Computed values

| crystal | symmetry | case | functional | calculated energy band gap [eV] | experiment |
|---|---|---|---|---|---|
| CaPt3P | I4mm | (1 0 0) surface plane, film thickness 8.0 Å | HSE | 0.0 | bulk CaPt3P (antiperovskite-based tetragonal, P4/nmm): band gap = 0 eV (a metal, no gap) |
| Cd2Zn2S3Te | R3m | (11-20) surface plane, film thickness 4.0 Å | GAM | 2.5 | - |
| Ga5N2As2Sb | R3m | - | r²SCAN | 0.0 | - |
| BaCaPt | P4/nmm | (1 0 0) surface plane, film thickness 11.8 Å | GGA-PBEsol | 0.0 | - |
| Nb4B2SnS | P-6m2 | - | DFT-LDA | 0.0 | - |
| Ba4In2Te3Se5 | P1 | - | HSE | 0.0 | - |
| HgZnSeTe | Pmn21 | (100) surface, 4.3 Å film | r²SCAN | 2.0 | - |
| SrRhSn | P4/nmm | (1 0 0) surface plane, film thickness 11.2 Å | HSE | 0.0 | - |
| Au4Cu3 | I4/mmm | (1 0 0) surface plane, film thickness 7.3 Å | r²SCAN | 0.0 | - |
| TiCu3Al2 | P6_3/mmc | (10-10) surface plane, film thickness 7.1 Å | r²SCAN+rVV10 | 0.0 | - |
| AlB2-type TiB2 | P6/mmm | (10-11) surface, 6.1 Å film | GGA-PBEsol | 0.0 | bulk TiB2 (P6/mmm): band gap = 0 eV (a metal, no gap) |
| HfTi7N4 | Imm2 | (010) surface, 6.9 Å film | HISS | 0.0 | - |
| YNi2Cu4 | I4/mmm | (1 0 1) surface plane, film thickness 11.3 Å | HSE | 0.0 | - |
| Zn4As5P3 | P1 | - | GGA-PBEsol | 1.1 | - |
| Cs2PtH4 | P4_2/mnm | (1 0 0) surface plane, film thickness 9.1 Å | HSE | 3.9 | - |
| alpha-cristobalite SiO2 | P4_12_12 | (0 0 1) surface plane, film thickness 8.8 Å | HSE | 5.4 | SiO2 (P3221): optical gap = 8.5 eV (the onset of absorption, not the exciton's peak, at 80 K, by optical absorption, on a single crystal) |
| Sc4InC2S | P-6m2 | (11-20) surface plane, film thickness 5.0 Å | GGA-PBEsol | 0.0 | - |
| CaLa2Ag3Au3 | P-62m | - | HSE | 0.0 | - |
| Ni3Sn2 | R-3m | (10-11) surface plane, film thickness 17.6 Å | HISS | 0.0 | - |
| BaSr2CaO4 | P4/mmm | - | SCAN+rVV10 | 2.7 | - |
| AuCuIn4 | P4/mmm | (1 0 1) surface plane, film thickness 11.1 Å | HSE | 0.0 | - |
| BaMgBiH | P3m1 | (11-20) surface plane, film thickness 9.6 Å | HISS | 2.2 | - |
| Fr5Br2I3 | C2/m | - | HSE | 4.5 | - |
| Ni2CoCu5Al8 | Amm2 | - | r²SCAN | 0.0 | - |
| SrRh2As2 | I4/mmm | (101) surface, 19.1 Å film | r²SCAN | 0.0 | - |
| Mg2AuAg | Fm-3m | (1 1 0) surface plane, film thickness 6.9 Å | r²SCAN | 0.0 | - |
| PdAu | - | (100) film, about 9 Å thick ({0001} on the underlying hexagonal axes), with Cu for the outermost Au | HSE | 0.0 | - |
| Mo3Re2S10 | Cm | - | rVV10 | 0.0 | - |
| HCoO2 | R-3m | (11-20) surface plane, film thickness 11.4 Å | GGA-PBEsol | 0.0 | - |
| Pd6Ge2S | P-62m | (10-10) surface plane, film thickness 17.9 Å | HSE12s | 0.0 | - |
| V2AlC | - | (11-20) film, about 7 Å thick, orientation given in the ordered crystal's axes, with silicon in place of the outermost aluminum | r²SCAN | 0.0 | - |
| Cu8SiGe | P4/m | - | HSE | 0.0 | - |